Co3NiSn4 (R3, #146)
functional: PBEsol
atomic volume: 15 A^3/atom

MnFeTe2, atomically thin sheet, -1% uniaxial strain in its plane, at right angles to a shortest lattice vector
functional: SevenNet-0 (machine-learned potential)
E_strained − E_unstrained: 0.446 meV/atom
uniaxial stress (tension positive): -0.395 N/m

ordered Ga0.25Al0.75N (P3m1, #156)
functional: PET-MAD-S 1.6+D3(BJ) (machine-learned potential)
min. optical phonon freq. at Γ (imag. as negative): 136.0 cm^-1

ordered Sn0.5Ge0.5Se, atomically thin sheet, +2% uniaxial strain along a shortest lattice vector
functional: PBE
E_strained − E_unstrained: 1.398 meV/atom
uniaxial stress (tension positive): 0.510 N/m

Ta3SbO10 (Pmm2, #25), +2.4% uniaxial strain along [001]
functional: PBEsol
lattice parameter along the a axis: 3.803 Å
lattice parameter b: 3.853 Å
length of lattice vector c: 13.34 Å
crystal density: 7.006 g/cm3
average distance from each atom to its closest neighbor: 1.935 Å
shortest O–X distance (X in the first shell): 1.885 Å

Li2HfWO6 (P4/m, #83)
functional: HSE06@PBE
theoretical Eg (direct): 4.062 eV

K2MgHfO4 (C2/m)
functional: PBE0@PBE
theoretical Eg (direct): 6.415 eV

La2FeAlO6 (I4/m), +1.5% biaxial strain in the (110) plane
functional: PBE
remark: doubtful: the cells may be in different spin or electronic states, so their differences needn't come from the stated change
net magnetic moment μ: 0.5 μB per atom

AlTaCSi (R3m, #160), on the lattice of HfTaCSi
functional: PBEsol
average DOS within approximately ±0.2 eV of the Fermi level: 0.318 states/eV per atom
average band velocity magnitude at EF: 5.832 10⁵ m/s

HfTaNb4N6 (Pm), -2.4% uniaxial strain along [010]
functional: r2SCAN
atomic volume: 11 A^3/atom

Cr2O3 (R-3c), +1% biaxial strain in the (0001) plane
functional: PBEsol
strain perpendicular to the (0001) plane: -1.101 %

AgI (Pm-3m, #221)
functional: PBEsol
atomic volume: 26 A^3/atom
expt.: AgI (P6mm): volume = 34.45 Å³/atom (diffraction)

antiperovskite Mn3AlC (Pm-3m, #221), on the lattice of Mn3GaC
functional: WC
average DOS within approximately ±0.2 eV of the Fermi level: 0.722 states/eV per atom
electron spin polarization in an energy window around EF: -37.14 %
largest local magnetic moment (spin contribution): 1.242 Bohr magnetons
expt.: unstrained Mn3AlC (perovskite type, Pm-3m): ordered moment = 1.25 μB (for Mn)

hcp Hf (P63/mmc, #194)
functional: PET-OMat-S (machine-learned potential)
bulk modulus B0: 106 GPa
expt.: bulk modulus = 108.85 GPa (298 K)

RuRh (Pm-3m, #221)
functional: SCAN
average DOS within approximately ±0.2 eV of the Fermi level: 1.332 states/eV per atom
average band velocity magnitude at EF: 4.926 10⁵ m/s
electron spin polarization in an energy window around EF: -27.18 %
largest local magnetic moment (spin contribution): 1.345 Bohr magnetons

Ag2SnBr6 (Fm-3m, #225)
functional: r2SCAN
ΔHf: -0.5 eV/atom

Cr4N (P-43m, #215)
functional: PET-OMat-S (machine-learned potential)
ΔHf: 0.3 eV/atom

AuCuSn2 (P-3m1, #164), -0.75% uniaxial strain along [1-100]
functional: PET-OMAD-S (machine-learned potential)
E_strained − E_unstrained: 0.226 meV/atom
σ (uniaxial, tension positive): -0.467 GPa

cubic perovskite SrRuO3
functional: LDA
remark: not the ground state; doubtful
net magnetic moment μ: 0.2 μB per atom
expt.: SrRuO3 (orthorhombic): saturation moment per atom = 0.28 μB (low temperature)

B2 NiGa (Pm-3m, #221)
functional: PBE
average DOS within approximately ±0.2 eV of the Fermi level: 0.425 states/eV per atom
average band velocity magnitude at EF: 7.355 10⁵ m/s

In4SbBi3 (I4mm, #107)
functional: PBE
atomic volume: 31 A^3/atom

GaAlNSb (P3m1, #156)
functional: PBEsol
crystal density: 5.382 g/cm3
average distance from each atom to its closest neighbor: 2.106 Å
lattice parameter along the a axis: 3.134 Å
length of lattice vector c: 8.432 Å
⟨dNN⟩ (Ga site, 3-fold coordination): 1.942 Å

In3Al3PSb5 (P3m1)
functional: PET-MAD-S 1.6 (machine-learned potential)
ΔHf: -0.2 eV/atom

Co4Hf4Si7 (I4/mmm, #139), +2% uniaxial strain along [001], other dimensions held
functional: PBEsol
remark: doubtful
E_strained − E_unstrained: 6.123 meV/atom

calcite-type NiCO3
functional: PBEsol
largest local magnetic moment (spin contribution): 1.518 Bohr magnetons
expt.: ordered moment = 1.9 μB (for Ni, at 4.5 K, by neutron diffraction, on a powder)

Si5GeN8 (Pm), -1.6% biaxial strain in the (100) plane
functional: AM05
theoretical energy band gap: 4.0 eV

WTiSSe3 (P3m1, #156), -4.5% biaxial strain in the (0001) plane
functional: PBE+D3(BJ)
strain perpendicular to the (0001) plane: 2.361 %

YSc2InN4 (Cm, #8)
functional: PBE
remark: doubtful: it includes the strain energy of another functional's geometry
ΔHf: -1.3 eV/atom

PdTaVS6, atomically thin sheet
functional: r2SCAN
net magnetic moment μ: 0.2 μB per atom

HfSTe (P3m1, #156)
functional: rVV10
ΔHf: -1.2 eV/atom

In2GaAs2Sb (Imm2), -1.5% biaxial strain in the (001) plane
functional: PBE
atomic volume: 29 A^3/atom

ordered Ga0.875Al0.125P0.375As0.625 (Cm, #8), +1.6% biaxial strain in the (001) plane, other dimensions held
functional: PBE0@PBE
theoretical Eg (direct): 2.155 eV